Calculated properties

| formula | space group | system | functional | remark | computed band gap [eV] | observed |
|---|---|---|---|---|---|---|
| VCrB2 | Pm | - | DFT-LDA | - | 0.0 | - |
| C22H2F10O2Se3 | P-1 | - | HISS | - | 2.5 | - |
| TaNO2F6 | C2/m | - | HSE06+D3(BJ) | - | 6.0 | - |
| Sc2FeCo3 | R-3m | biaxial ε∥ = +1.6%, (0001) plane | HSE06 hybrid DFT | - | 0.0 | - |
| PbVF6 | R-3m | - | HSE06 hybrid DFT | - | 3.1 | - |
| YSc4InN6 | P2/m | - | r2SCAN meta-GGA | - | 0.9 | - |
| potassium oxide (K2O) | P4_2/mnm | - | GW (G0W0 from r²SCAN) | - | 1.9 | - |
| CsAuMnTe2 | Cmme | 120° spiral spin structure | DFT (PBEsol) | - | 0.9 | - |
| Bi2Si2O7 | C2/m | - | DD-r²SCANH | - | 4.3 | - |
| Hf3ZrCN2 | R3m | uniaxial strain ∥ [11-20]: +3% | DFT-LDA | - | 0.0 | - |
| BaCu2O2 | I4_1/amd | biaxial ε∥ = +2%, (001) plane | optB88-vdW | - | 1.5 | - |
| C5H12Te4 | I-4 | - | SCAN | - | 2.6 | - |
| CsV2S2O | P4/mmm | - | HSE06 hybrid DFT | - | 0.0 | - |
| La2HfSn2 | Immm | - | r2SCAN meta-GGA | - | 0.0 | - |
| Mn3WO6 | R-3 | -1.5% uniaxial strain along [11-20] | GW (G0W0 from r²SCAN) | not the ground state | 2.1 | - |
| PdSe2 | Pa-3 | - | DFT (PBEsol) | - | 0.0 | PdSe2 (layered pentagonal, Pbca): band gap = 0.49 eV (300 K, photoconductor spectral response) |